[DFT (r2SCAN)] La2NiO4 (Cmce) (remark: doubtful): volume per atom = 13.6 A^3/atom; vs experiment: volume 13.47 Å³/atom (diffraction)
[PET-MAD-S 1.6 (machine-learned potential)] tetragonal ordered Mo₃Sn₀.₅Ge₀.₅ (P4/mmm, #123): stiffness matrix element C44 = 79.83 GPa, ν_H = 0.353, polycrystalline longitudinal sound velocity = 5.319 km s⁻¹, aggregate shear-wave velocity V_S = 2.536 km s⁻¹, Debye temperature from elastic constants = 337.6 K
[HSE06+D3] monoclinic Ge₂H₂Cl₄ (P2₁/c, #14): volumetric mass density = 2.326 g/cm³, avg. NN distance r_NN = 1.831 Å, lattice parameter a = 7.344 Å, lattice constant b = 6.878 Å, lattice constant c = 8.461 Å, interaxial angle β in the conventional cell = 105.1 deg
[PBEsol+DMFT] trigonal VMnInF₆ (P312, #149), uniaxial strain ∥ [112̄0]: -1.2%: largest long-lived d-shell local moment in the paramagnetic state = 4.913 μ_B, largest instantaneous d-shell moment m_inst = 4.921 μ_B
[PET-OMAD-S (machine-learned potential)] orthorhombic Hg₃Pt₃La₂ (Amm2, #38), (001) in-plane biaxial strain of -2.4%: energy relative to the unstrained structure = 10.04 meV atom⁻¹, mean biaxial stress (tension positive) = -3.139 GPa
[DFT-PBEsol] hexagonal PdRhAs (P6̄2m, #189), uniaxial strain ∥ [0001]: -2%: density of states N(E) averaged over approximately E_F ± 0.2 eV = 0.282 states/eV per atom, energy relative to the unstrained structure = 2.006 meV atom⁻¹, σ (uniaxial, tension positive) = -2.090 GPa
[HISS] C2Br3N (Cmc21), at 3 GPa: average electron effective mass = 1.07 m0
[LAK] cubic Pt₇Ge (Fm3̄m, #225): calculated energy gap = 0.00 eV
[BEEF-vdW] TaSn4S6Se4 (P3m1): density of states N(E) averaged over approximately E_F ± 0.4 eV = 0.218 states/eV per atom
[DFT (r2SCAN)] cubic CrCs₂Br₆ (Fm3̄m, #225): net magnetic moment μ = 0.27 μ_B/atom
[hybrid DFT (HSE06)] tetragonal Al₅RhZr (P4/mmm, #123) (remark: doubtful: it includes the strain energy of another functional's geometry): formation energy per atom = -0.76 eV atom⁻¹
[DFT (r2SCAN)] Lu3YO6 (R-3): volumetric mass density = 8.235 g/cm³, avg. NN distance r_NN = 2.193 Å, lattice parameter a = 9.439 Å, lattice constant c = 11.13 Å, average nearest-neighbor distance at the 6-coordinate Y site = 2.238 Å
[DFT (r2SCAN)] tetragonal MoWGeSi₃ (P4mm, #99), (001) in-plane biaxial strain of +0.75%: lattice parameter a = 3.260 Å, lattice constant c = 7.894 Å, volumetric mass density = 8.644 g/cm³, avg. NN distance r_NN = 2.587 Å, minimum first-shell coordination distance d_min of Ge = 2.612 Å, longest Ge–X distance (X = first-shell neighbor) = 2.704 Å
[DFT (r2SCAN)] rhombohedral AlB₃As₄ (R3m, #160): volumetric mass density = 4.702 g/cm³, avg. NN distance r_NN = 2.112 Å, lattice parameter a = 3.526 Å, lattice constant c = 35.33 Å, first-shell ⟨d⟩ at the As site = 2.126 Å
[DFT-PBEsol] cubic uranium antimonide (Pm3̄m, #221): lattice parameter a = 3.666 Å, volumetric mass density = 12.13 g/cm³, avg. NN distance r_NN = 3.175 Å; vs experiment: USb (NaCl type, Fm-3m): density 9.98 g/cm³
[DFT (r2SCAN)] rhombohedral IrHgF₆ (R3̄, #148) (remark: doubtful): formation energy per atom = -1.65 eV atom⁻¹
[r2SCAN+rVV10] NbSnPtS6 (P3m1), at 4 GPa: volume per atom = 18.9 A^3/atom
[DFT-PBEsol] hexagonal NaYO₂ (P6₃/mmc, #194), in the unit cell of YAgO₂: avg. NN distance r_NN = 2.092 Å, average nearest-neighbor distance at the 2-coordinate Na site = 2.037 Å
[DFT (r2SCAN)] monoclinic silicon (C2/m, #12): softest optical mode frequency at q = 0 (negative if unstable) = 96.38 1/cm
[rVV10] rhombohedral La₃Te₄ (R3̄m, #166): volume per atom = 38.5 A^3/atom; vs experiment: La3Te4 (I-43d): volume 31.88 Å³/atom (diffraction)
[DSH] tetragonal TiMgNa₂S₄ (I4̄2m, #121): calculated direct gap E_g,dir = 3.574 eV
[DFT (r2SCAN)] Ba4Au2SbP (P2/m): calculated direct gap E_g,dir = 0.592 eV
[DFT (r2SCAN)] monoclinic ZnRhSr₂ (P2₁/m, #11): shortest Rh–X distance (X any atom) = 2.508 Å
[PET-MAD-S 1.6 (machine-learned potential)] La12In3Al (P4/mmm): softest optical mode frequency at q = 0 (negative if unstable) = -31.49 1/cm
[PET-MAD-S 1.6 (machine-learned potential)] Rh4Zn3Sb (I4/mmm): stiffness matrix element C44 = 83.69 GPa, ν_H = 0.307, polycrystalline longitudinal sound velocity = 5.011 km s⁻¹, aggregate shear-wave velocity V_S = 2.643 km s⁻¹, Debye temperature from elastic constants = 364.0 K
[hybrid DFT (HSE06)] tetragonal CoRu₃NbTi₃ (P4mm, #99): net magnetic moment μ = 0.24 μ_B/atom
[rVV10] C6Cl2N2S4 (P21/c), +2.4% biaxial strain in the (001) plane: energy relative to the unstrained structure = 1.286 meV atom⁻¹, mean biaxial stress (tension positive) = 0.497 GPa
[DFT-PBEsol] tetragonal CoLaGe (P4/nmm, #129), antiferromagnetic order between adjacent (100) planes: electron spin polarization in an energy window around E_F = 12.75 %, energy relative to the ferromagnetically initialized state = 0.00 meV per Co atom
[HSE06+D3(BJ)] monoclinic VSeS (Pm, #6), in the unit cell of TaSeS: maximum local spin moment = 1.330 μ_B
[rev-vdW-DF2] monoclinic Sn₂PdNiS₆ (Cm, #8): average electron effective mass = 0.43 m0
[hybrid DFT (HSE06)] triclinic Ti₁₀ON (P1̄, #2), uniaxial strain ∥ [001]: +2%: density of states N(E) averaged over approximately E_F ± 0.4 eV = 0.469 states/eV per atom, energy relative to the unstrained structure = 4.138 meV atom⁻¹, σ (uniaxial, tension positive) = 4.320 GPa
[DFT-PBEsol] Ta2MoPd9 (P4/mmm), +3.6% biaxial strain in the (001) plane: lattice parameter a = 4.057 Å, lattice constant c = 11.22 Å, volumetric mass density = 12.73 g/cm³, avg. NN distance r_NN = 2.723 Å, minimum first-shell coordination distance d_min of Pd = 2.686 Å, longest Pd–X distance (X = first-shell neighbor) = 2.870 Å